DFT results

monoclinic SnTi2Ca2SiO10 (C2), +0.75% biaxial strain parallel to (010) by HSE06 (remark: without LO-TO splitting) → highest phonon wavenumber at q = 0 (without LO–TO splitting) 938 cm⁻¹
rhombohedral Sn2ZnMg3O8 (R-3m) by r2SCAN → formation energy from the elements -2.26 eV per atom
SnHf2N MAX phase by TM → D(E) averaged from about 0.2 eV below to about 0.2 eV above EF 0.374 states/eV per atom
trigonal MgCO3 (P321), -2% uniaxial strain parallel to [0001] by PBEsol (remark: without LO-TO splitting) → highest phonon wavenumber at q = 0 (without LO–TO splitting) 1462 cm⁻¹; vs observed: unstrained MgCO3 (R-3c): highest zone-centre phonon 1446 cm⁻¹ (single crystal, Raman)
cubic CaGeF6 (Fm-3m) by HSE06 → formation energy from the elements -3.21 eV per atom
NbCo4Al (F-43m) by SG4 → bulk modulus B 240 GPa
tetragonal GaInCu2 (P4/mmm) by HSE06 → D(E) averaged from about 0.2 eV below to about 0.2 eV above EF 0.270 states/eV per atom
PbSnS2 (P4/mmm) by r2SCAN (remark: without LO-TO splitting) → highest phonon wavenumber at q = 0 (without LO–TO splitting) 121 cm⁻¹